1. tin monosulfide (space group No. 62): GGA-PBEsol average volume per atom 23 A^3/atom [experiment: volume 24.31 Å³/atom (diffraction)]
2. LaSc₇ (space group No. 187): GGA-PBEsol average volume per atom 25 A^3/atom
3. Na2PtC2 (space group P-3m1): PET-OMat-S (machine-learned potential) average volume per atom 19 A^3/atom
4. BaNiS₂ (space group No. 129): LDA average volume per atom 20 A^3/atom [experiment: volume 21.82 Å³/atom (diffraction)]
5. NiRu3Si8 (space group Pm-3m): RPBE average volume per atom 15 A^3/atom
6. FeCo₄ (space group No. 12): GGA-PBEsol average volume per atom 11 A^3/atom
7. TaNbP₂ (space group No. 7): PET-MAD-S 1.6 (machine-learned potential) average volume per atom 16 A^3/atom
8. Mg4In8SbAs3 (space group Cm): WC average volume per atom 25 A^3/atom
9. Suzuki phase Na₆MnCl₈: GGA-PBE average volume per atom 24 A^3/atom [experiment: volume 23.59 Å³/atom (diffraction)]
10. Si2WGeO8 (space group I-42m): rev-vdW-DF2 average volume per atom 12 A^3/atom
11. CoNiGeSi (space group No. 31): SevenNet-0 (machine-learned potential) average volume per atom 13 A^3/atom
12. PdPb₂ (space group No. 140): GGA-PBEsol average volume per atom 23 A^3/atom [experiment: volume 22.95 Å³/atom (diffraction)]
13. W₂Mo (space group No. 139): optB88-vdW average volume per atom 16 A^3/atom
14. fcc Ir (space group Fm-3m): GGA-PBE average volume per atom 15 A^3/atom [experiment: volume 14.15 Å³/atom (diffraction)]
15. Al2PAs (space group Pmn21): GGA-PBEsol average volume per atom 22 A^3/atom
16. BST50 (space group No. 38): MACE-MPA-0 (machine-learned potential) average volume per atom 13 A^3/atom
17. ReSSe (space group No. 164): PBE+D3(BJ) average volume per atom 18 A^3/atom
18. In₃PAsSb (space group No. 8): MACE-MPA-0 (machine-learned potential) average volume per atom 30 A^3/atom
19. Ca₄HfSn₃O₁₂ (space group No. 2): SevenNet-l3i5+D3(BJ) (machine-learned potential) average volume per atom 13 A^3/atom
20. GeSi₂N₄ (space group No. 160): GGA-PBE average volume per atom 9 A^3/atom
21. Sc₃AlInN₅ (space group No. 44): GGA-PBEsol average volume per atom 11 A^3/atom
22. BaPbSn₂O₆ (space group No. 25): GGA-PBE average volume per atom 14 A^3/atom
23. chalcopyrite copper gallium diselenide: GGA-PBE average volume per atom 23 A^3/atom [experiment: volume 21.76 Å³/atom (293 K, diffraction)]
24. Pt₃NiGe₂Si₂ (space group No. 6): PET-OMat-S (machine-learned potential) average volume per atom 15 A^3/atom